Computed values

compound	symmetry	case	method	remark	result	observed
full-Heusler Co2MnGe	-	-	r2SCAN+D3	-	net moment 1.3 μB/atom	saturation moment per atom = 1.27 μB (low temperature compared to Tc, SQUID magnetometry)
hexagonal chromium monohydride	-	-	PBE	-	net moment 0.0 μB/atom	-
rock-salt europium sulfide	-	-	r2SCAN+rVV10	-	energy of formation -2.5 eV/atom	formation enthalpy = -2.298 eV/atom
cubic magnesium germanide	-	on the r2SCAN structure	G₀W₀@r2SCAN	-	theoretical least direct gap 1.99 eV	smallest direct gap = 1.64 eV (antifluorite, E0 transition at k = 0, tentative assignment, electroreflectance)
anatase titanium dioxide	I41/amd, no. 141	-	SCAN	-	energy of formation -3.4 eV/atom	formation enthalpy = -939.7 kJ/mol (anatase, 298 K)
body-centered tetragonal niobium dioxide	I41/a, no. 88	on the r2SCAN structure	r2SCAN with independent particles and HSE06's gap	-	electronic permittivity 8.36	electronic permittivity = 7.4 (low-temperature tetragonal, along c, 298 K, IR reflectance oscillator fit)
zinc-blende CuCl	F-43m	-	rVV10	-	lattice constant a 5.433 Å	a = 5.406 Å (γ, cubic, 298 K)
L21 Pd2TiIn	-	-	BLYP	-	lattice constant a 6.564 Å	a = 6.365 Å
spinel Tm2CdS4	-	-	revPBE+D3	-	lattice constant a 11.024 Å	a = 11.085 Å (experimental value from ICSD)
Ca(OH)2 (calcium hydroxide)	P-3m1, no. 164	-	HSE06	the highest polar mode's	TO phonon at Γ 3875 cm⁻¹	-
PbCl2-type barium iodide	-	-	LAK	-	volume 45 Å³/atom	volume = 42.18 Å³/atom (diffraction)
W18O49	P2/m	-	rev-vdW-DF2	-	net moment 0.0 μB/atom	-
spinel ZnCr2S4	Fd-3m	-	HSEsol	-	isotropic shear modulus 48.2 GPa; isotropic Young's modulus 125 GPa; isotropic Poisson's ratio 0.298; elastic constant C11 153 GPa; elastic constant C12 78.4 GPa; elastic constant C13 78.4 GPa	-
orthorhombic strontium bismuth niobate	-	-	AM05	-	lattice constant a 25.056 Å; lattice constant b 5.562 Å; lattice constant c 5.587 Å	a = 25, b = 5.506, c = 5.506 Å (diffraction, on the paper's own axes)
Cs3Sb2Br9	P-3m1	-	SCAN	-	volume 38 Å³/atom	volume = 37.80 Å³/atom (diffraction)
rock-salt samarium monotelluride	Fm-3m, no. 225	4f electrons in the valence	r2SCAN+U	in its own antiferromagnetic order	net moment 0.0 μB/atom	-